Simulation summary

Calculations on Cd5SSeTe3 (space group R3m, no. 160) (+3% biaxial strain in the (0001) plane) with HSE06 yield an average volume per atom of 33.1 Å3/atom. Calculations on SnPt (space group Pm-3m, no. 221) with HSE06 yield an average volume per atom of 18.5 Å3/atom. Experimentally, SnPt (P63/mmc) has a volume of 19.81 Å³/atom (diffraction). With r²SCAN, we obtain for FeRbO6I (space group P312, no. 149) (at 5 GPa) an average volume per atom of 14.3 Å3/atom. Calculations on TiNa2N2 (space group P-3m1, no. 164) with SevenNet-0 (machine-learned potential) (remark: doubtful: it relaxed to a cell whose proportions differ from the given one's by over 8%) yield an average volume per atom of 16.4 Å3/atom. With SevenNet-0 (machine-learned potential), we obtain for Pb3SnIn2Fe6 (space group Imm2, no. 44) (at 3 GPa) (remark: not the ground state) an average volume per atom of 18.9 Å3/atom. Calculations on Pt5Re (space group P-62m, no. 189) with PET-OMAD-S (machine-learned potential) yield an average volume per atom of 14.8 Å3/atom. Calculations on SnGeSeTe (space group Pm, no. 6) (+3% biaxial strain in the (001) plane) with rev-vdW-DF2 yield an average volume per atom of 29.1 Å3/atom. With PBEsol, we obtain for Sr2CuMn3P4 (space group P-4m2) an average volume per atom of 16.3 Å3/atom. With PBEsol, we obtain for GaZnY (space group P6_3/mmc, no. 194) an average volume per atom of 19.5 Å3/atom. With PBEsol, we obtain for SnHg2S2Te (space group I4/mmm, no. 139) an average volume per atom of 24.1 Å3/atom. Calculations on Al4Ru3 (space group R-3m, no. 166) with r²SCAN yield an average volume per atom of 14.7 Å3/atom. Calculations on Na2Sb2TeSe3 (space group P1, no. 1) with PET-OMat-S+D3(BJ) (machine-learned potential) yield an average volume per atom of 27.1 Å3/atom. With CHGNet 0.3.0 (machine-learned potential), we obtain for Co4FeZr (space group F-43m, no. 216) an average volume per atom of 12.8 Å3/atom. Calculations on TaLaN2O (space group Fmmm, no. 69) (-3% uniaxial strain along [100]) with HSE06 yield an average volume per atom of 12.8 Å3/atom. With r²SCAN-L, we obtain for rhodium aluminide (space group P2_13, no. 198) an average volume per atom of 13.9 Å3/atom. Calculations on NiPdCoSi6 (space group P3m1, no. 156) with r²SCAN yield an average volume per atom of 13.7 Å3/atom. Calculations on Cd6MnTe7 (space group R3m) with r²SCAN yield an average volume per atom of 34.9 Å3/atom. With SevenNet-0 (machine-learned potential), we obtain for Sr2TeSeV4O16 (space group C2/m) (at 3 GPa) an average volume per atom of 14.7 Å3/atom. Calculations on SrAg2S2 (space group I41/amd) (+1.5% uniaxial strain along [100]) with HSE06 yield an average volume per atom of 24.5 Å3/atom. With CHGNet 0.3.0+D3(BJ) (machine-learned potential), we obtain for C5H10CdN4O4S2 (space group P2_12_12_1, no. 19) an average volume per atom of 10.9 Å3/atom. With PBEsol, we obtain for NiPtCoSi3 (space group Pmm2, no. 25) (-2.4% uniaxial strain along [100]) an average volume per atom of 13.4 Å3/atom. With MACE-MPA-0 (machine-learned potential), we obtain for Si13C (space group Imm2, no. 44) (at 20 GPa) (remark: doubtful: it relaxed to a cell whose proportions differ from the given one's by over 8%) an average volume per atom of 15.8 Å3/atom. With r²SCAN, we obtain for NiV7 (space group I4/mmm, no. 139) an average volume per atom of 12.9 Å3/atom. With SCAN+rVV10, we obtain for CaLaAuZn (space group F-43m) an average volume per atom of 24.5 Å3/atom.